{"formula": "CoSeBr", "sg": "Pmmn", "case": "sheet, 2 layers", "xc": "LDA", "density of electronic states g(E) within roughly 0.2 eV on either side of the Fermi level [states/eV per atom]": 0.430, "maximum site-projected spin moment [μ_B]": 0.000}
{"formula": "Ca1 S2 Sr1", "sg": "I4_1/amd, No. 141", "xc": "HSE06", "formation energy [eV atom⁻¹]": -2.29}
{"formula": "Pd5 Sc1 Te1", "sg": "P4/mmm, No. 123", "xc": "optB88-vdW", "density of electronic states g(E) within roughly 0.4 eV on either side of the Fermi level [states/eV per atom]": 0.385}
{"formula": "In1 Zn5 Zr6", "sg": "Immm, No. 71", "xc": "PBEsol", "remark": "without LO-TO splitting", "maximum zone-center phonon frequency (no LO-TO splitting) [1/cm]": 221}
{"formula": "V2RhPd2", "sg": "I4/mmm", "case": "(101) surface, 8.0 Å film", "xc": "r2SCAN+D3(BJ)", "remark": "doubtful: it includes the strain energy of another functional's geometry", "surface energy σ [J/m^2]": 2.83}
{"formula": "Al3 As4 Ca4 Ga1 O4", "sg": "Cm, No. 8", "xc": "HISS", "remark": "doubtful: it includes the strain energy of another functional's geometry", "energy relative to the composition-weighted average of CaAlAsO and CaGaAsO in their P63mc forms [meV per atom]": 0.806}
{"formula": "Au2 Nb1 Zn3", "sg": "P4/mmm, No. 123", "xc": "r2SCAN", "V/N [Å³ per atom]": 15.7}
{"formula": "P2 Pt5 (001)", "sg": "C2/c, No. 15", "case": "3.7 Å thick film", "xc": "PBEsol", "surface energy σ [J/m^2]": 1.64}
{"formula": "Mn2 Zn5 (100)", "sg": "C2/c, No. 15", "case": "11.7 Å thick film", "xc": "HISS", "remark": "not the ground state", "magnetization M [μ_B/atom]": 1.17}
{"formula": "Al2 As1 P1", "sg": "P4/mmm, No. 123", "xc": "r2SCAN", "remark": "doubtful: the cell and its end members may not have kept one structure", "energy relative to the composition-weighted average of AlAs and AlP in their Fm-3m forms [meV per atom]": 18.27}
{"formula": "PdCuSn4", "sg": "Fmmm", "case": "Ag substituting for Cu, 1 in 4", "xc": "PBEsol", "unit-cell parameter a [angstrom]": 9.337, "unit-cell edge length b [angstrom]": 9.349, "unit-cell edge length c [angstrom]": 11.63, "⟨d⟩ from the doped site to its 10 NNs [angstrom]": 2.962, "atomic volume change ΔΩ/Ω0 [%]": 1.526}
{"formula": "ilmenite-type ZnSnO3", "sg": "R-3, No. 148", "xc": "DD-RSH-CAM", "calculated largest energy gap near the Fermi level [eV]": 4.877, "calculated HOMO-LUMO gap [eV]": 4.877, "experiment": "band gap = 3.7 eV (powder, optical absorption)"}
{"formula": "As1 Cu1 Fr1 (010)", "sg": "C2/m, No. 12", "case": "4.1 Å thick film", "xc": "HSE06", "remark": "doubtful: it includes the strain energy of another functional's geometry", "surface energy σ [J/m^2]": 0.50}
{"formula": "Ruddlesden–Popper Sr4Cr3O10", "case": "N at the O position (site 2 of 4), x_N = 10%", "xc": "PBEsol", "remark": "not the ground state", "density of electronic states g(E) within roughly 0.4 eV on either side of the Fermi level [states/eV per atom]": 0.403, "spin polarization near the Fermi level [%]": 64.50, "total magnetic moment per cell [μ_B]": 4.723, "maximum site-projected spin moment [μ_B]": 1.657}
{"formula": "Ag3 Au2 La3 (10-10)", "sg": "P-62m, No. 189", "case": "6.4 Å thick film", "xc": "r2SCAN", "remark": "doubtful", "density of electronic states g(E) within roughly 0.2 eV on either side of the Fermi level [states/eV per atom]": 0.705}
{"formula": "Rh4Pt", "sg": "I4/m", "case": "(101) surface, 9.7 Å film", "xc": "vdW-DF3-opt1", "WF [eV]": 5.00}